Calculated properties

nickel manganese oxide (NiMn7O16) (space group P2/m, #10) was studied in r2SCAN meta-GGA, where its total magnetic moment per atom equals 0.00 μB per atom.

Within r²SCAN+rVV10, Rb3Zr2I6Br (space group C2/c, #15) is found to have an E_f of -1.38 eV/atom.

ordered Ga0.2Al0.8As (space group P21, #4) was studied in r²SCAN+rVV10, where its shear modulus equals 44 GPa and its elastic modulus equals 111 GPa.

BiMg3Al5Te9 (space group P1) was studied in HSE06 hybrid DFT, where its calculated smallest direct gap equals 2.10 eV and its calculated SOC-corrected band gap equals 1.93 eV.

Within r2SCAN meta-GGA, KNbTeO6 (space group P41, #76) is found to have an E_f of -2.04 eV/atom.

Within r2SCAN meta-GGA, half-Heusler ScPtSb is found to have a theoretical density of 9.38 g/cm³, an energy above the convex hull of competing phases of -265 meV per atom and a crystal binding energy relative to isolated atoms of 5.39 eV/atom.

Within r2SCAN meta-GGA, titanium mercury nitride (Ti10Hg7N6) (space group P-6m2, #187) is found to have an E_f of -1.11 eV/atom.

Within r²SCAN+rVV10, Na2(BH4)Br (space group I41/a, #88) is found to have a theoretical density of 2.27 g/cm³, an energy above the convex hull of competing phases of -3 meV per atom and a crystal binding energy relative to isolated atoms of 3.17 eV/atom.

the intermetallic ZrIrHg(110) surface (space group Cmcm, #63) was studied in DFT-LDA, where its workfunction equals 4.43 eV.

NdSc(BO3)2 (space group R-3, #148) was studied in r2SCAN meta-GGA (remark: 4f moments left out), where its total magnetic moment per atom equals 0.00 μB per atom.

Within r2SCAN meta-GGA, MgZnGeSeBrCl3 (space group Pm, #6) is found to have a shear modulus of 8 GPa and an elastic modulus of 19 GPa.

Within HSE06 hybrid DFT, MnSn2S2Cl2 (space group C2/m, #12) is found to have a calculated smallest direct gap of 2.76 eV.

thallium lanthanum tungsten oxide (TlLaW2O8) (space group P2, #3) was studied in HSE06 hybrid DFT, where its calculated electronic band gap equals 3.33 eV.

Within r2SCAN meta-GGA, SrCaBN2Cl (space group Pnma) is found to have a shear modulus of 30 GPa and an elastic modulus of 76 GPa.

Within r²SCAN+rVV10, potassium platinum zinc carbide (K2Pt2Zn3C6) (space group P-3m1, #164) is found to have a bulk modulus of 82 GPa.

AuCu3-type ScIn3 was studied in r2SCAN meta-GGA, where its E_f equals -0.40 eV/atom.

Within r²SCAN+rVV10, KBa2Ge3SbSe (space group C2/m) is found to have a total magnetic moment per atom of 0.00 μB per atom.

Within HSE06 hybrid DFT, zinc platinum oxide (Zn4PtO6) (space group Immm, #71) is found to have a total magnetic moment per atom of 0.00 μB per atom.

Within r2SCAN meta-GGA, titanium silicide (Ti2Si) (space group P6222, #180) is found to have a shear modulus of 107 GPa and an elastic modulus of 258 GPa.

Within r²SCAN+rVV10, CsAgZrTe2S (space group Cmcm, #63) is found to have an E_f of -1.05 eV/atom.

Within r2SCAN meta-GGA, titanium cobalt antimonide (Ti5CoSb2) (space group I4/mcm, #140) is found to have a theoretical density of 6.50 g/cm³, an energy above the convex hull of competing phases of 40 meV per atom, a crystal binding energy relative to isolated atoms of 4.63 eV/atom and a density of states at the Fermi level of 0.94 per eV per atom.

silicon dicarbide (space group P41212, #92) was studied in HSE06 hybrid DFT, where its calculated smallest direct gap equals 3.23 eV, its theoretical density equals 3.16 g/cm³ and its energy above the convex hull of competing phases equals 409 meV per atom.

Y4N2Te3 (space group P21/c, #14) was studied in HSE06 hybrid DFT, where its calculated smallest direct gap equals 2.43 eV and its calculated SOC-corrected band gap equals 2.20 eV.

Within r2SCAN meta-GGA, LiLa2YTa2O8F4 (space group P2/c, #13) is found to have a shear modulus of 42 GPa and an elastic modulus of 112 GPa.

Within r2SCAN meta-GGA, lithium yttrium fluoride (space group I41/a, #88) is found to have an E_ST (hole) of 1.79 eV, a hole polaron level above the VBM of 4.25 eV and a hole hopping activation energy E_a of 0.00 eV.

Within RPBE, TiSi2-type titanium digermanide (compare: mixture) is found to have a V_RPBE of 16.56 Å³ per atom and a RPBE formation energy of -0.379 eV/atom. When TiGe2 (Fddd) is measured, the volume is 15.97 Å³/atom (diffraction).

MgTiSi2Te6 (space group R3, #146) was studied in r2SCAN meta-GGA, where its bulk modulus equals 19 GPa.

Within r2SCAN meta-GGA, iridium silicide (Ir3Si2) (space group P-6m2, #187) is found to have a theoretical density of 14.02 g/cm³, an energy above the convex hull of competing phases of 498 meV per atom, a crystal binding energy relative to isolated atoms of 6.32 eV/atom and a density of states at the Fermi level of 0.66 per eV per atom. Measurements on Ir3Si2 (hexagonal, P63/mmc) find a density of 15.22 g/cm³.

Sc2WC2Br (space group P-6m2, #187) was studied in r2SCAN meta-GGA, where its total magnetic moment per atom equals 0.00 μB per atom.

Within r²SCAN+rVV10, Ca2GeSe4 (space group Pnma, #62) is found to have a cell volume per atom of 28.6 Å³ per atom.

Hg2CdS3 (space group Cmc21) was studied in r2SCAN meta-GGA, where its clamped-ion permittivity ε_∞ computed with the r2SCAN functional equals 7.96.

Within r²SCAN+rVV10, intermetallic NaNb8In (space group P4mm, #99) is found to have an elongation of the equilibrium crystal shape of 1, a flatness of the equilibrium crystal shape of 5.46, a dominant facet family's share of the equilibrium crystal shape (ECS) area of 75 %, an average surface energy of the equilibrium crystal shape of 0.76 J/m2, a ΔE_f (5 nm particle) of 0.176 eV/atom and a Wadell sphericity of the Wulff polyhedron of 0.58.